[SCAN] tetragonal scheelite BVO [#88]: computed band gap = 2.37 eV
[sX-LDA] Zr2Ti2CrN5 [#8], up-up-down spin configuration: computed band gap = 0.00 eV
[TM] TiFePb2O6 [Fm-3m]: computed band gap = 0.00 eV
[OFR2] Nb3Mo3PbGe [#146], under uniaxial strain of +2% in the [0001] direction: computed band gap = 0.00 eV
[PBEsol+DMFT] Ni3N2 [#167], in the unit cell of Cr3N2: computed band gap = 0.00 eV
[optB88-vdW] L12 Fe3Pt: computed band gap = 0.00 eV
[rev-vdW-DF2] S (sulfur) [#63]: computed band gap = 0.99 eV [measured: S (orthorhombic, Fddd): band gap 2.6 eV]
[DSH] ZnGa2SnO6 [R3], +3% uniaxial strain along [11-20], other dimensions held: computed band gap = 4.41 eV
[DFT (r2SCAN)] Zr4Co4AlIn [C2/m]: computed band gap = 0.00 eV
[revTPSS] Ba2ScBiNb2O9 [Cmmm]: computed band gap = 0.00 eV
[DFT (LDA)] Ag2CaBr4 [#12]: computed band gap = 1.89 eV
[hybrid DFT (HSE06)] Cu2InBi [#25]: computed band gap = 0.00 eV
[RS-DDH] CaPb2Te2Se [#71]: computed band gap = 1.47 eV
[HSE06+D3(BJ)] cubic CuZrF6 [Fm-3m] (remark: doubtful: the run may have ended in a false, metastable or unconverged electronic or spin state): computed band gap = 0.00 eV
[hybrid DFT (HSE06)] RuIn3 [#136], under uniaxial strain of -0.5% in the [100] direction: computed band gap = 0.57 eV
[optB88-vdW] β-chromium(III) phosphate [#63], FM: computed band gap = 0.81 eV
[DFT (PBEsol)] LaMnPtGe2 [#119]: computed band gap = 0.00 eV
[HISS] FeCo4Ni [#191]: computed band gap = 0.00 eV
[hybrid DFT (HSE06)] Cs2CrBr6 [Fm-3m], +3% uniaxial strain along [110]: computed band gap = 0.00 eV
[r²SCAN+D3(BJ)] N [P42/mnm], at 1 GPa: computed band gap = 7.09 eV [measured: N2 (Pa-3): optical gap 8.5 eV (film, 6 K, VUV absorption)]
[N12-SX] SrMg6Al2 [#123]: computed band gap = 0.00 eV
[r²SCANh] Cd2Sn2AsSb3 [#5], under biaxial strain of -2.25% in the (100) plane: computed band gap = 0.23 eV
[r²SCAN+D4] C2H6N10S2 [#2], under biaxial strain of +1% in the (001) plane: computed band gap = 2.55 eV
[r²SCAN+D3(BJ)] C10H7Sb3 [#2]: computed band gap = 0.78 eV